First-principles data

compound; space group; case; method; volume [Å³ per atom]; measured
Mo4Al2Nb3; No. 164; -3% uniaxial strain along [1-100]; hybrid DFT (HSE06); 16.1; -
In2Al2PAs3; Cmmm; -; DFT (PBEsol); 20.0; -
CuRh2Ge; No. 225; -; vdW-DF3-opt2; 13.1; -
Ge3SeTe2; No. 59; -2.4% uniaxial strain along [100]; DFT (PBEsol); 24.1; -
CO2; No. 12; -; r2SCAN+rVV10; 10.0; CO2 (Pa-3): volume 14.82 Å³/atom (150 K, diffraction)
Sn3GeO8; Pmmm; -1% biaxial strain in the (010) plane; DFT (PBEsol); 11.4; -
Hf2Ca3S7; No. 139; -; MACE-MPA-0 (machine-learned potential); 24.1; -
Zn4CoY; No. 216; at 2.5 GPa; optPBE-vdW; 15.5; -
C7H6FN3O4S2; No. 1; -; HSE06+D3; 11.1; -
RuNb5Ge2; No. 115; -; hybrid DFT (HSE06); 16.1; -
V2N; No. 136; -; DFT (r2SCAN); 10.6; -
GaCo4Mn3; No. 123; -; DFT (r2SCAN); 11.4; -
Hg3PbTe4; No. 121; -; SCAN+rVV10; 36.9; -
ZrTi2Pt3Si3; P3m1; -1% biaxial strain in the (0001) plane; DFT (r2SCAN); 17.4; -
NbWSi3C5; No. 156; -; DFT (PBEsol); 11.5; -
Pd2TiZrSi2; No. 160; -; PET-OMat-S (machine-learned potential); 17.9; -
CF4; No. 36; at 2 GPa; r2SCAN+D3(BJ); 10.8; CF4 (C2/c) at ambient pressure: volume 13.28 Å³/atom (diffraction)
Ca4As2HBr; No. 166; R-3m order with 40% unlike pairs; DFT (PBEsol); 24.5; -
CdMgSi2As4; No. 39; -; PET-MAD-S 1.6 (machine-learned potential); 23.9; -
GaTlF6; No. 148; -1.5% biaxial strain in the (0001) plane; DFT (r2SCAN); 13.0; -
GaZnAg6; No. 123; -; vdW-DF3-opt2; 16.7; -
BiAgCa; No. 186; at 2 GPa; hybrid DFT (HSE06); 25.8; -
Rh3Pt5; I-4m2; -; DFT (r2SCAN); 14.7; -
Ta2AuCuAg4Te8; No. 119; -; PET-OMat-S (machine-learned potential); 32.5; -
AlIr2Cu21; P2/m; -; DFT (PBEsol); 11.7; -
ZrAl3-type Pd3Mn; -; -1.5% biaxial strain in the (001) plane; DFT (PBEsol); 14.2; unstrained Pd3Mn (I4/mmm): volume 14.83 Å³/atom (diffraction)
HfSnW2O10; Cm; -; DFT (r2SCAN); 13.4; -
Zr2NbMo3; R-3m; -; DFT (r2SCAN); 18.7; -
CdZnSn2Te4; No. 156; -1% biaxial strain in the (0001) plane; r2SCAN+rVV10; 34.2; -
Sc2Pd2Pb; P4/mbm; +1.5% biaxial strain in the (110) plane; DFT (r2SCAN); 19.8; -
GaKOTe; No. 25; -; DFT (PBEsol); 25.3; -
hcp Fe; No. 194; -; DFT (PBEsol); 9.8; Fe (Im-3m): volume 11.76 Å³/atom (298 K, diffraction)